First-principles data

Task: estimate the r2SCAN meta-GGA result for Y6WO12 (#148) ((11-20) in-plane biaxial strain of +1.5%).
Answer: lattice constant c 9.464 Å, density 5.788 g/cm³, mean distance to the nearest neighbour 2.099 Å, shortest distance from O to its first shell of neighbours 1.929 Å, longest distance from O to its first shell of neighbours 2.313 Å and strain normal to the (11-20) plane -1.290 %
Experimentally, unstrained Y6WO12 (Fm-3m) has a density of 6000 kg/m³. Experimentally, unstrained Y6WO12 (R-3) has a = 9.755, c = 9.313 Å (powder X-ray diffraction).

Q: What does DFT (PBEsol) give for Mg3N2 (R-3c) (at 8 GPa) (remark: without LO-TO splitting)?
A: The top optical phonon is 608 cm-1.

Q: What does DD-r2SCANH give for Ba2GdTaO6 (#225) (at the lattice parameters of Ba2ScTaO6)?
A: The largest spin moment on one atom is 6.889 μB.

Task: estimate the HSE06 hybrid DFT result for Zn4CdS2Te3 (Cm).
Answer: density 5.193 g/cm³, mean distance to the nearest neighbour 2.488 Å, lattice constant a 21.78 Å, lattice constant b 4.209 Å, lattice constant c 5.942 Å and β of the conventional cell 105.5 °

Task: estimate the HSE06 hybrid DFT result for SnTiO3 (#11) ((010) in-plane biaxial strain of +1.2%).
Answer: theoretical smallest direct gap 3.261 eV

Task: estimate the PET-OMat-S (machine-learned potential) result for MoNi3 (#223).
Answer: energy of formation -0.01 eV/atom

Q: What does PET-OMAD-S (machine-learned potential) give for Cd4BeSeTe4 (#119) (remark: without LO-TO splitting)?
A: The top optical phonon is 434 cm-1.

Task: estimate the HSE06+BSE result for Mg2SnSiN4 (#121) (under uniaxial strain of -3% in the [100] direction).
Answer: refractive index at 589 nm with excitons 2.324

Task: estimate the MS0 result for Nb5Mn (P4/mmm).
Answer: density of states within about 0.4 eV of the Fermi level 0.951 states/eV per atom

Task: estimate the DSH result for AgCNS (R3m) (+1% uniaxial strain along [1-100]).
Answer: theoretical smallest direct gap 5.284 eV

Task: estimate the r2SCAN meta-GGA result for TlTeS (P1).
Answer: hole mass (harmonic mean over directions) 0.389 m_e

Task: estimate the r2SCAN+rVV10 result for Cs2CaMnBr6 (#164).
Answer: hole mass (harmonic mean over directions) 4.064 m_e and largest spin moment on one atom 4.595 μB

Q: What does SevenNet-l3i5 (machine-learned potential) give for Cs2ZnCl4F (#123)?
A: The bulk modulus is 14 GPa.

Task: estimate the r2SCAN meta-GGA result for CaAuSi (P4/nmm).
Answer: volume 21.7 Å³/atom

Q: What does HISS+SOC give for Ta2Nb2GeSi (P4mm) (on the lattice of Ta2Zr2GeSi)?
A: The density of states within about 0.2 eV of the Fermi level is 0.356 states/eV per atom.

Q: What does HSE06 hybrid DFT give for half-Heusler MnRhSb?
A: The volume is 19.2 Å³/atom.
In experiments on it, the volume is 19.34 Å³/atom (diffraction).